Calculated properties

LuSiB (P-6m2) by r²SCAN -> modulus of rigidity (G) 117 GPa, Young modulus 274 GPa
β-brass (CuZn) (Pm-3m), (1 1 1) surface plane by r²SCAN+rVV10 -> E_surf 1.8 J/m2
cobalt tin sulfide (Co3Sn2S2) (R-3m) by r²SCAN -> modulus of rigidity (G) 63 GPa, Young modulus 160 GPa
Li2MgSiSe4(0 1 0) slab (Pmn2_1) by r²SCAN -> ionization potential (IP) 5.9 eV
AgCuZnSnTe4 (I-4) by r²SCAN -> lowest antisite pair formation energy 0.08 eV
RbNa2BN2 (I4/mmm) by HSE06 -> computed smallest direct gap 3.72 eV
NiAs-type vanadium phosphide (P6_3/mmc) by r²SCAN -> ρ_calc 4.86 g/cm³, decomposition energy ΔE_d (compound minus competing phases) -65 meV atom⁻¹, atomization energy per atom 4.95 eV/atom, total density of states (TDOS) at E_F 0.38 per eV per atom; vs lab value: density 5 g/cm³ (X-ray)
Ca2CoSi2O7 (P-42_1m) by r²SCAN+U -> volume per atom 13 A^3/atom; vs lab value: volume 12.89 Å³/atom (297 K, diffraction)
Cu4GaAl7O16 (P2/m) by r²SCAN+U -> net magnetization 0.0 μB per atom
SrCu (Pm-3m) by r²SCAN+rVV10 -> ρ_calc 4.86 g/cm³, decomposition energy ΔE_d (compound minus competing phases) 169 meV atom⁻¹, atomization energy per atom 2.92 eV/atom, total density of states (TDOS) at E_F 0.77 per eV per atom
InSiS3 (P-31m) by r²SCAN+rVV10, with faces that a learned potential relaxed and DFT didn't -> energy of formation of a 5 nm nanocrystal based on surface slabs optimised with an ML potential instead of DFT -0.669 eV/atom
Cu2MgSiSeS3 (Cm) by HSE06 -> computed smallest direct gap 2.73 eV, computed E_g^SOC 2.72 eV
Cu2CdSnTe2S2(0 0 1) slab (Fmm2) by the study of adsorption in HSE06 (starting from r²SCAN+rVV10's structures) -> sulfur adsorption energy calculated with the HSE06 hybrid functional 1.10 eV
wolframite nickel(II) tungstate by r²SCAN+U+rVV10 -> incompressibility 181 GPa; vs lab value: bulk modulus 137 GPa (monoclinic wolframite, powder, high-pressure synchrotron XRD)
AuGeAs (C2) by r²SCAN+rVV10 -> net magnetization 0.0 μB per atom
manganese gallium fluoride (MnGaF5) (C2/c), (1 1 -2) surface plane by r²SCAN+rVV10 -> CBM depth below vacuum (semi-local functional) 3.58 eV, semi-local DFT ionization potential (IP) 6.49 eV
Y2Ir2O7 (Fd-3m) by r²SCAN -> E_form -2.3 eV/atom
zirconium tin selenide (Zr5Sn3Se) (P6_3/mcm), (0001) surface plane by r²SCAN -> E_surf 1.4 J/m2
intermetallic Y2Ni2Cu(1 1 2) slab (Immm), NM calculation by r²SCAN -> workfunction 3.3 eV
tantalum niobium telluride (TaNbTe4) (P1) by r²SCAN+D4 -> volume per atom 27 A^3/atom
Bi2Si3O9 (P6_3/m) by r²SCAN+rVV10 (remark: with most of the surface rearranged) -> elongation of the Wulff shape 1, flatness of the crystal's equilibrium form 1.44, fractional area of the dominant set of symmetry-equivalent faces on the Wulff polyhedron 75 %, area-averaged γ of the equilibrium crystal shape (ECS) 0.84 J/m2, formation energy at a particle size of 5 nm -2.397 eV/atom, Wulff crystal sphericity 0.90
Ba2P2O7 (Pnma) by HSE06 -> computed band gap 7.0 eV
Ta2NbIr (Fm-3m), (211) surface by r²SCAN -> workfunction 3.9 eV
actinium hafnium nitride (AcHf2N3) (P-3m1), (01-12) surface plane by r²SCAN -> E_surf 1.2 J/m2
barium hafnium oxide (Ba2HfO4) (Pbam) by r²SCAN -> net magnetization 0.0 μB per atom
intermetallic VOs (Pm-3m) by r²SCAN -> ρ_calc 14.69 g/cm³, decomposition energy ΔE_d (compound minus competing phases) 13 meV atom⁻¹, atomization energy per atom 6.72 eV/atom, total density of states (TDOS) at E_F 0.76 per eV per atom
Mg4ZnSe5 (P21), neutral Zn vacancy, Zn-rich by r²SCAN -> energy of formation 4.4 eV
Sm2Ti2O5S2 (I4/mmm) by HSE06 (remark: 4f levels left out) -> computed smallest direct gap 1.99 eV, computed E_g^SOC 1.90 eV; vs lab value: band gap 2.0 eV, band gap 2.0 eV (approximate value)
antimony triazide (Sb(N3)3) (R-3), (0001) surface plane by r²SCAN+rVV10 -> ionization potential (IP) 7.1 eV
PtAsP (P2_13) by HSE06 with spin-orbit coupling where it matters, averaged at 300 K, over all directions -> ⟨m_h*⟩ (HSE06) 0.22 m_0
Hf4GaN2 (P63/mmc) by r²SCAN -> E_form -1.3 eV/atom
thulium bismuth telluride (TmBiTe3) (R-3m), (0001) surface plane by r²SCAN+U+rVV10 (remark: 4f levels left out) -> ionization potential (IP) 6.3 eV